Simulation summary

In2Te (space group P-3m1) by HSEsol+SOC (remark: without LO-TO splitting) -> highest zone-center phonon 118 cm⁻¹
GaBNP (space group P3m1), at 8 GPa by r2SCAN -> lowest optical phonon at the zone centre (negative if imaginary) 168.4 cm⁻¹, mean lattice thermal conductivity at 300 K 181.8 W/(m K), lattice thermal conductivity across the c axis at 300 K 212.4 W/(m K), lattice thermal conductivity along the c axis at 300 K 120.5 W/(m K), mean lattice thermal conductivity at 300 K with a single isotope of each element 197.6 W/(m K)
La4O4Se3 (space group Amm2) by OFR2 -> volume 20.5 Å³ per atom; vs measured: volume = 21.19 Å³/atom (diffraction)
Br2Cl4InTl (space group P1) by HSE06+D3 -> volume 30.3 Å³ per atom
CHf2Sn (space group R3m) by PBEsol -> density of states within about 0.2 eV of the Fermi level 0.358 states/eV per atom, mean Fermi velocity 6.081 10⁵ m/s, Drude plasma energy (mean over directions) 5.092 eV, Drude plasma energy (in the basal plane) 5.790 eV, Drude plasma energy (along c) 3.274 eV, resistivity times mean free path, ρλ (mean over directions) 14.01 10⁻¹⁶ Ω m²
MoO3-II, ε_biax = +3% in the (001) plane by HSE06+BSE -> binding energy of the lowest direct exciton 1.583 eV, energy of the lowest bright exciton 3.716 eV, refractive index at 589 nm with excitons 2.390; vs measured: unstrained MoO3 (Pnma): refractive index = 2.3
BiP3S2Te4 (space group R3m) by rVV10 -> formation energy 0.06 eV per atom
MoFe3Si2 (space group P4/mmm) by HSE06 (remark: without LO-TO splitting) -> highest zone-center phonon 483 cm⁻¹
ordered Mg0.4Zn0.6O (space group R3m) by MACE-MPA-0 (machine-learned potential) -> volume 12.3 Å³ per atom
Br6MgRbSb (space group P312) by PBEsol (remark: doubtful) -> hole mass (harmonic mean over directions) 7.182 m_e
Te3Ti (space group P21/m), external pressure of 4 GPa by rVV10 -> lowest optical phonon at the zone centre (negative if imaginary) 38.51 cm⁻¹
Fe2MgPb2S5 (space group R3m) by PET-OMat-S (machine-learned potential) -> lowest optical phonon at the zone centre (negative if imaginary) 36.10 cm⁻¹
GeV5 (space group Cmmm) by PET-OMat-S (machine-learned potential) -> bulk modulus 177 GPa
C3NNb4 (space group P4/mmm) by MS0 -> formation energy -0.62 eV per atom
Zr4TeS3 (space group Pmm2) by r2SCAN -> volume 19.5 Å³ per atom
BeCd4S2Se3 (space group R3m) by PET-OMat-S (machine-learned potential) (remark: without LO-TO splitting) -> highest zone-center phonon 536 cm⁻¹
MgO6Rh2 (space group P-31m) by HSE06 (remark: without LO-TO splitting) -> highest zone-center phonon 641 cm⁻¹
BeMn3Se4 (space group Cm) by TASK -> largest spin moment on one atom 4.335 μB
PdTa3 (space group Cmmm) by LDA -> volume 16.3 Å³ per atom
Ga2TeS (space group P63mc), +2.4% biaxial strain in the (0001) plane by DSH -> calculated band gap 1.66 eV
HgInPS (space group R3m) by r2SCAN -> density 6.078 g/cm³, mean distance to the nearest neighbour 2.490 Å, lattice constant a 4.174 Å, lattice constant c 20.56 Å, mean distance from the S site to its 4 nearest neighbours 2.605 Å
BeKSb (space group P-6m2) by PET-MAD-S 1.6+D3(BJ) (machine-learned potential) -> volume 27.1 Å³ per atom
HgGa2S2Se2 (space group C2), at 2 GPa by r2SCAN -> lowest optical phonon at the zone centre (negative if imaginary) 48.03 cm⁻¹, mean electronic relative permittivity 6.891, long-wavelength refractive index (mean over directions) 2.625
Au3PbSn2 (space group R32) by HSE12 -> density of states within about 0.4 eV of the Fermi level 0.300 states/eV per atom
Al2Co2SiSn (space group Imma) by HSE06 -> magnetic moment 0.21 μB per atom
Ge3Pd3TaTi2 (space group Amm2) by PBEsol (remark: doubtful) -> electron-phonon coupling constant λ 0.269, electrons' mean free path at 300 K 3.997 nm
LuO8ScV2 (space group I-4m2) by PBEsol -> lowest optical phonon at the zone centre (negative if imaginary) 92.11 cm⁻¹, mean electronic relative permittivity 4.800, long-wavelength refractive index (mean over directions) 2.191, birefringence (extraordinary less ordinary index) 0.210
BiS4Sb3Te2 (space group Cm), [010] axis strained uniaxially by -2% by HSE06+D3(BJ) -> calculated smallest direct gap 0.922 eV
AgSnY2 (space group Fm-3m) by r2SCAN -> phonon-limited resistivity at 300 K 77.2 μΩ cm
K2HgSe (space group Fm-3m) by r2SCAN -> formation energy -0.93 eV per atom
MgAg2Te2 (space group P-3m1) by r2SCAN -> volume 25.2 Å³ per atom
ClCs2I3Mg (space group Immm) by HSE06 -> formation energy -1.67 eV per atom